First-principles data

Crystal & Space group & Case & Method & Remark & Result & experiment \\
\hline
HoCsS₂ & I4/mcm & - & r2SCAN+rVV10 & 4f moments left out & net magnetic moment 0.00 μB per atom & - \\
Tl₇Cs₂F₉ & P3 & - & HSE06 & - & theoretical least direct gap 4.30 eV & - \\
V₃AsN & Cmcm & no spin & r²SCAN & - & volume 11.8 Å³ per atom & - \\
MnSrSi₂O₆ & I4/m & - & r2SCAN+U & - & net magnetic moment 0.00 μB per atom & - \\
Be₄B (tetraberyllium boride) & P4/nmm & - & r²SCAN & - & volume 7.8 Å³ per atom & volume 8.00 Å³/atom (diffraction) \\
BeMgLi₂H₆ & P2₁/m & - & r²SCAN & - & theoretical band gap 4.07 eV & - \\
Mn₅CuNa₄O₁₀ & C2/m & - & r²SCAN & - & net magnetic moment 0.00 μB per atom & - \\
AuCuK₂Cl₆ & P2₁ & - & r2SCAN+rVV10 & - & density 3.72 g/cm³; energy above competing phases 36 meV/atom; cohesive energy 3.06 eV/atom & - \\
wakefieldite (cerium vanadate) & - & - & PBE & - & bulk modulus 98 GPa & bulk modulus 125 GPa (zircon, powder, 300 K, high-pressure synchrotron XRD) \\
TaS₄ & P2/m & - & r2SCAN+rVV10 & - & theoretical band gap 0.22 eV & - \\
CdHgSe₂ & P3₂21 & - & r2SCAN+rVV10 & - & formation energy -0.46 eV per atom & - \\
AuNiGd₂ & Amm2 & - & r²SCAN & - & shear modulus 21 GPa; Young's modulus 57 GPa & - \\
TlNbO₃ (thallium niobate) & P4mm & - & r2SCANh & - & formation energy -2.29 eV per atom & - \\
TaOCl₂ (tantalum oxide dichloride) & C2/m & - & evGW0 & - & theoretical band gap 2.60 eV & - \\
Mo₂IBrCl₄ & Amm2 & - & r2SCAN+U+rVV10 & - & density 3.89 g/cm³ & - \\
CuNaS & P4/nmm & compare: mixture & RPBE & - & band gap in RPBE 0.31 eV & - \\
CuPtZr₂ & Fm3̄m & - & r²SCAN & - & formation energy -0.57 eV per atom & - \\
Mn2C & P-31m & - & r²SCAN & - & density 6.50 g/cm³; energy above competing phases 37 meV/atom; cohesive energy 4.73 eV/atom; states at Fermi level 0.58 per eV per atom & - \\
GeTa₂O₇ & Cc & - & PBE & - & formation energy -2.43 eV per atom & - \\
CuTiF₆ (copper(II) hexafluorotitanate) & P4/mmm & - & HSE06 & - & formation energy -2.81 eV per atom & - \\
FeTiH₄ & P4/mmm & - & PBEsol & - & volume 6.0 Å³ per atom & - \\
Sr2RuP & P4/nmm & - & r²SCAN & - & net magnetic moment 0.08 μB per atom & - \\
RhO(OH) (rhodium oxyhydroxide) & R3m & no spin & r2SCAN+U+rVV10 & - & volume 9.2 Å³ per atom & - \\
Cs2PdI6 & I4/mmm & - & r2SCAN+rVV10 & - & density 5.20 g/cm³; energy above competing phases 16 meV/atom; cohesive energy 2.56 eV/atom & - \\
LiNi2O4 & Fd-3m & - & r2SCANh & - & formation energy -1.33 eV per atom & - \\
Cr₃KS₃ & P6₃/m & - & r²SCAN & - & largest atomic moment 3.05 μB; magnetisation 0.00 T; lead of parallel spins over the best other order -353 meV per magnetic atom & - \\
In2TiBr6 & P-31m & - & r2SCAN+rVV10 & - & volume 33.2 Å³ per atom & - \\
trigonal rubidium hexafluorogermanate & - & - & PBE & - & volume 17.1 Å³ per atom & volume 15.61 Å³/atom (diffraction) \\
hexagonal Laves phase Os₂Y & - & - & PBE & - & volume 18.1 Å³ per atom & - \\
HfNa₂S₃ & C2/m & - & r²SCAN & - & net magnetic moment 0.00 μB per atom & - \\
BiLaBa₂O₆ & R3̄ & - & r2SCAN+rVV10 & - & formation energy -2.67 eV per atom & - \\
Sc₄Tm₃S₈ & R3̄m & - & PBE & - & formation energy -1.99 eV per atom & - \\